Computed values

With LDA, we obtain for BaSrHf2O6 [P4/mmm] a volume of 13.6 Å³ per atom.
Calculations on ordered Zr0.5Ti0.5S2 [P3m1, No. 156] (keeping the ZrSnS4 lattice) with rev-vdW-DF2 yield a calculated smallest direct gap of 0.350 eV.
With rigid-ion Morse (force field), we obtain for Cu2O [Pn-3m] (+2.4% biaxial strain in the (110) plane) a volume of 13.1 Å³ per atom. As measured, unstrained Cu2O (Pn-3m) has a volume of 12.96 Å³/atom (diffraction).
With PBEsol, we obtain for Al3Mn6TaAs3 [P-6m2, No. 187] (-1.2% (0001) biaxial strain) a strain normal to the (0001) plane of 0.357 %.
With SevenNet-0 (machine-learned potential), we obtain for HgCu5SbO6 [P-31c, No. 163] (remark: without LO-TO splitting) a highest zone-center phonon frequency of 537 cm⁻¹.
Calculations on ordered LaTa0.5Nb0.5O4 [P2, No. 3] (uniaxial ε_[001] = +1%, ε⊥ = 0) with PBE0 yield a calculated smallest direct gap of 6.037 eV.
With PET-MAD-S 1.6 (machine-learned potential), we obtain for AlGa2P2As [P3m1, No. 156] a shear modulus (Hill average) of 45.73 GPa, a Young's modulus (Hill average) of 113.8 GPa, an elastic constant C11 of 143.3 GPa, an elastic constant C12 of 43.62 GPa, an elastic constant C13 of 34.57 GPa and an elastic constant C33 of 155.2 GPa.
Calculations on GeSiCSn [R3m] (+3% shear strain between [1-100] and [11-20]) with PBE yield a density of states within about 0.2 eV of the Fermi level of 0.036 states/eV per atom, an energy relative to the unstrained cell of 3.679 meV/atom and a shear stress of 2.037 GPa.